At the r2SCAN meta-GGA level, gadolinium chromium silicide (GdCr2Si2) in I4/mmm, no. 139 shows a G of 70.1 GPa, a tensile modulus of 170 GPa, a ν of 0.21, a density ρ of 6.12 g/cm3, a bulk modulus of 98.0 GPa and an A^U of 0.43. According to r2SCAN+rVV10 shifted to the HSE06 gap, radium aluminum selenide (RaAl2Se4) in I422, no. 97 has a n_∞ of 2.19, an electronic part of the relative permittivity (ε_el) of 4.80, a n at 589 nm of 2.28, a long-wavelength Δn of 0.063, a Δn at 589 nm of 0.072 and an Abbe no. of 20. According to r2SCAN+rVV10, Y2Ag2TeSe3 in Cm, no. 8 has an energy above the hull (EAH) of 65 meV per atom, an atomization energy per atom of 4.54 eV per atom, a density ρ of 6.20 g/cm3 and a spin-orbit-corrected formation energy per atom of -1.331 eV per atom. According to r2SCAN meta-GGA, niobium vanadium boride (NbVB) in I4/mmm, no. 139 has a ΔH_f of -0.62 eV per atom. At the r2SCAN meta-GGA level, the Ca-Pd-Ga-Al compound Ca2Pd4Ga3Al in P-4m2, no. 115 shows a nearest-neighbour Pd–Ga distance of 2.52 angstrom, a nearest-neighbour Pd–Al distance of 2.55 angstrom and a nearest-neighbour Ca–Pd distance of 3.17 angstrom. According to r2SCAN meta-GGA, the Zr-Au-Zn compound ZrAu2Zn6 in C2/m, no. 12 has a product of resistivity and electron mean free path along the least favourable axis of 25.2 ×10⁻¹⁶ Ω m². At the r2SCAN meta-GGA level, RbNaTeF6 in P312, no. 149 shows a nearest-neighbour Te–F distance of 2.08 angstrom, a nearest-neighbour Na–F distance of 2.31 angstrom and a nearest-neighbour Rb–F distance of 2.84 angstrom. According to r2SCAN+SOC, potassium yttrium cadmium chloride (KYCdCl6) in P-31c, no. 163 has a magnitude of the valence-band spin splitting of 0.00 meV, an α (VB spin splitting) of 0.00 eV Å, a spin-orbit-induced spin splitting in the conduction band of 0.00 meV and a spin-splitting coefficient α for conduction electrons of 0.00 eV Å. According to r2SCAN meta-GGA, iron nickel antimonide (FeNi9Sb2) in P4/mmm, no. 123 has a volume of 12.0 A^3/atom. According to r2SCAN meta-GGA, SrAg4Zn2 in I4/mmm has an imaginary part of the dielectric constant due to interband transitions at 3 eV of 5.1 and an imaginary part of the dielectric constant due to interband transitions at 5 eV of 4.2. At the r2SCAN+rVV10 level, Y6ZnTe3Se2 in C2/m shows a volume of 26.7 A^3/atom. According to r2SCAN meta-GGA, MnPt5Zn6 in Cmmm has a 3d-projected local density of states at the Fermi level per eV per manganese atom of 0.40, a 5d-projected local density of states at the Fermi level per eV per platinum atom of 0.17 and a 3d-projected local density of states at the Fermi level per eV per zinc atom of 0.009. According to r2SCAN meta-GGA, RbVO2(SO4)·3H2O in P2_1, no. 4 has a n(Rb 4p) per atom summed over filled states of 6.0, an occupied Rb 4p band centre relative to the VBM of -7.63 eV, a n(V 3d) per atom summed over filled states of 2.9, an occupied V 3d band centre relative to the VBM of -2.63 eV, a n(H 1s) per atom summed over filled states of 0.4 and an occupied H 1s band centre relative to the VBM of -6.45 eV. According to r2SCAN+U, strontium zinc nickel fluoride (SrZnNi2F8) in Cmmm, no. 65 has an asymptotic Curie temperature of -19 K. According to r2SCAN meta-GGA, V3AlC in Pnma has an electric field gradient V_zz at Al of -1.47 ×10²¹ V/m², an Al-site field-gradient asymmetry parameter of 0.02, a magnitude of the Al quadrupole coupling constant of 5.22 MHz, a position of the highest-frequency peak in the aluminum NQR spectrum of 1.57 MHz, an electric field gradient V_zz at C of 0.75 ×10²¹ V/m² and a C-site field-gradient asymmetry parameter of 0.73. At the r2SCAN meta-GGA level, PdPt2 in I4/mmm shows a DOS(E_F) of 1.55 per eV per atom. At the r2SCAN meta-GGA level, BaPdO3 in R-3m shows a nearest-neighbour Pd–O distance of 1.99 angstrom and a nearest-neighbour Ba–O distance of 2.88 angstrom. At the r2SCAN+U level, In2Cr2F7 in Cmmm shows a n(In 5s) per atom summed over filled states of 1.2, a DOS-weighted average of E − E_F over occupied In 5s states of -4.33 eV, a n(In 5p) per atom summed over filled states of 0.7, a DOS-weighted average of E − E_F over occupied In 5p states of -5.77 eV, a n(Cr 3d) per atom summed over filled states of 4.3 and a DOS-weighted average of E − E_F over occupied Cr 3d states of -2.35 eV. According to r2SCAN+rVV10 shifted to the HSE06 gap, Cs2ThCl8 in C2/m has a real part of the refractive index for E ∥ b at 589 nm of 1.63, a principal refractive index at 589 nm (14° from a) of 1.66 and a n(589 nm) at 36° from c of 1.92. At the r2SCAN meta-GGA level, platinum copper germanide (Pt14CuGe) in Cmmm, no. 65 shows a DOS(E_F) of 0.86 per eV per atom. According to r2SCAN meta-GGA, calcium lanthanum magnesium germanide (CaLaMg2Ge2) in P-3m1, no. 164 has a 3d-projected local density of states at the Fermi level per eV per calcium atom of 0.34, a 5d-projected local density of states at the Fermi level per eV per lanthanum atom of 1.06, a 4f-projected local density of states at the Fermi level per eV per lanthanum atom of 0.078, a 4s-projected local density of states at the Fermi level per eV per germanium atom of 0.007 and a 4p-projected local density of states at the Fermi level per eV per germanium atom of 0.11. When AsP (alloy, Cmce) is measured, the band gap is 0.23 eV (FTIR absorption). At the HSE06 hybrid DFT level, AsP in P3m1, no. 156 shows a calculated energy gap of 0.19 eV. At the r2SCAN+rVV10 level, Y4BiSb2Se in P2/m shows a volume of 28.5 A^3/atom. At the r2SCAN meta-GGA level, Na4Sn2Si3O12 in R-3c, no. 167 shows a n(O 2p) per atom summed over filled states of 5.2 and an occupied O 2p band centre relative to the VBM of -2.29 eV.